Computed values

- NiAs-type NbS [P63/mmc]: PET-MAD-S 1.6 (machine-learned potential) atomic volume 15.7 A^3/atom [experiment: volume = 15.42 Å³/atom (diffraction)]
- tetragonal Ta2Ir5RuGe4 [I4/mmm, No. 139], biaxial ε_∥ = +1.6%, (001) plane: HSE06 atomic volume 14.7 A^3/atom
- orthorhombic Mg3MnO4 [Pmmm, No. 47], biaxial ε_∥ = -0.8%, (010) plane: r²SCAN atomic volume 9.6 A^3/atom
- monoclinic calcium selenite (CaSeO3) [P2_1/c, No. 14], biaxial ε_∥ = -0.75%, (010) plane: r²SCAN atomic volume 14.1 A^3/atom
- rutile NbO2 [P42/mnm]: PBEsol atomic volume 11.7 A^3/atom [experiment: NbO2 (I41/a): volume = 11.69 Å³/atom (diffraction)]
- rhombohedral ordered Hg0.5Zn0.5O [R-3m, No. 166], biaxial ε_∥ = -0.8%, (10-10) plane: SevenNet-0 (machine-learned potential) (remark: doubtful: a label or description may not fit the structure that was computed) atomic volume 14.1 A^3/atom
- Pb2ZnMoO6 [I4/m]: MACE-MPA-0 (machine-learned potential) atomic volume 13.2 A^3/atom
- α-aluminium, pressure: 5 GPa: EAM (force field) atomic volume 15.6 A^3/atom [experiment: Al (Fm-3m) at ambient pressure: volume = 16.41 Å³/atom (diffraction)]
- C16 Al2Cu, -0.75% uniaxial deformation along [100]: EAM (force field) atomic volume 14.7 A^3/atom [experiment: unstrained Al2Cu (I4/mcm): volume = 14.96 Å³/atom (diffraction)]
- rhombohedral Y2IrPd3 [R-3m, No. 166]: r²SCAN atomic volume 18.4 A^3/atom
- monoclinic Ta5Ag [C2/m, No. 12]: HISS atomic volume 18.0 A^3/atom
- monoclinic C8H2Cl4O4 [C2/m, No. 12], pressure: 3 GPa: HSE06+D3 atomic volume 12.5 A^3/atom
- rhombohedral TiBi2FeO6 [R-3, No. 148]: vdW-DF-C09 atomic volume 12.1 A^3/atom
- hexagonal Nb2Mn3Pd [P6_3/mmc, No. 194]: HISS (remark: doubtful: it relaxed to a cell whose proportions differ from the given one's by over 8%) atomic volume 13.7 A^3/atom
- orthorhombic PdAuIn [Imma, No. 74]: r²SCAN atomic volume 20.8 A^3/atom
- bcc metallic silver, +1.2% uniaxial deformation along [001]: SCC-DFTB (tight binding) atomic volume 19.2 A^3/atom [experiment: unstrained Ag (Fm-3m): volume = 17.05 Å³/atom (293 K, diffraction)]
- hexagonal AlB2As3 [P6_3mc, No. 186]: PBEsol atomic volume 16.5 A^3/atom
- orthorhombic Sr2Pt2SiGe5 [Amm2, No. 38]: r²SCAN atomic volume 20.2 A^3/atom
- CsK3Cl8F4 [I4/mmm]: PBEsol atomic volume 25.6 A^3/atom
- AgPbSeF [P4/nmm]: r²SCAN atomic volume 20.3 A^3/atom
- tetragonal silver indium ditelluride (AgInTe2) [I-42d, No. 122], biaxial ε_∥ = +1%, (100) plane: HSE06 atomic volume 34.4 A^3/atom [experiment: unstrained AgInTe2 (I-42d): volume = 33.02 Å³/atom (diffraction)]
- orthorhombic Mg2Hf2SbAs [Cmcm, No. 63], biaxial ε_∥ = -0.5%, (001) plane: PBEsol atomic volume 20.9 A^3/atom
- tetragonal Ti2InGe [P4/mmm, No. 123]: PET-OMAD-S (machine-learned potential) atomic volume 16.8 A^3/atom
- orthorhombic C6H9FO4 [P2_12_12_1, No. 19], pressure: 2 GPa: rVV10 (remark: doubtful: the cell isn't fully relaxed) atomic volume 7.9 A^3/atom [experiment: C6H9FO4 (P212121) at ambient pressure: volume = 8.98 Å³/atom (150 K, diffraction)]